According to HSE06, a Cl dopant on a F site (2-fold site) in NaAgTl₂F₆ (R3) (sublattice concentration 1/18) has a lattice parameter along the a axis of 6.304 angstrom, a unit-cell edge length c of 16.12 angstrom, a mean distance between the dopant and its 2 nearest neighbours of 2.582 angstrom and a relative change in volume per atom of 3.176 %.
At the PBEsol level, the (11-20) facet of ScPtNiGa (P-6m2) (8.3 Å thick film) shows a work function φ of 4.36 eV.
According to r2SCAN, a neutral Sn-site vacancy (site 1 of 2) in ordered Mg₀.₅Hg₀.₅SnSe₂ (P2/m) (supercell of 32 atoms) has an electronic density of states near the Fermi level (within about 0.4 eV) of 0.180 states/eV per atom.
At the HSE06 level, a (0001)-oriented film of MnIr₂Al₄ (roughly 13 angstroms thick, using the ordered phase's crystallographic axes, outermost aluminum atoms replaced by gallium) shows a magnetic moment of 0.47 μB/atom.
According to TPSS, a neutral Al-on-In antisite (site 2 of 2) in InAl₂As₃ (P1) (24-atom host supercell, chemical potentials taken from the elemental phases) (remark: doubtful: it includes the strain energy of another functional's geometry) has a formation enthalpy of -0.74 eV.
At the LDA level, ordered Ge₀.₆₂₅Si₀.₃₇₅ (Pm) shows a theoretical widest band gap in the vicinity of the Fermi level of 0.289 eV and a theoretical electronic gap between occupied and empty levels of 0.289 eV.
According to r2SCAN, a neutral Ta-site vacancy (15-fold site) in Ta₄Ga₂N (Pbam) (supercell of 28 atoms) has an electronic density of states near the Fermi level (within about 0.4 eV) of 0.393 states/eV per atom.
At the r2SCAN level, the (010) facet of Pd₃Ag₂Sn (Cmmm) (18.4 Å thick film) shows an electronic density of states near the Fermi level (within about 0.2 eV) of 0.254 states/eV per atom.
At the HSE06 level, a Sc dopant on a Ti site in TiRuPtAl (P4mm) (sublattice concentration 1/8) (remark: doubtful: it includes the strain energy of another functional's geometry) shows a ΔE_sub of -0.44 eV.
When BaAg2Sn2 (I4/mmm) is measured, the volume is 26.26 Å³/atom (diffraction). According to MS-PBEl, BaAg2Sn2 (Fmmm) has a V/N of 26.8 Å³/atom.
At the PBEsol level, the (100) surface of V9Ir (C2/m) (18.0 Å film) shows an average nearest-neighbor distance of 2.477 angstrom, a film thickness t from the outermost nuclear positions of 16.59 angstrom and a shortest interatomic contact of 2.355 angstrom.
According to PBEsol, a neutral Zn vacancy (site 2 of 2) in Mg3Zn4O7 (Imm2) (28-atom cell, from the pure elements) has a formation enthalpy of 5.93 eV.
At the LDA level, an Au dopant on a Pb site in PbSe₂ (I4/mcm) (sublattice concentration 1/8) shows a theoretical electronic gap between occupied and empty levels of 0.000 eV.
At the OFR2 level, a (100) film of Co2PtSi2 (about 13 Å thick (on the ordered crystal's own axes), with Ni for the outermost Co) shows a work function φ of 4.97 eV.
At the HSE06 level, a vanadium dopant on a Ti site (site 2 of 2) in TiTaRu₂ (Cmmm) (sublattice concentration 1/6) (remark: doubtful: it includes the strain energy of another functional's geometry) shows a ΔE_sub of 1.71 eV.
According to HSEsol, RuRhTe₄ (P2₁/c) has an electronic density of states near the Fermi level (within about 0.4 eV) of 0.456 states/eV per atom.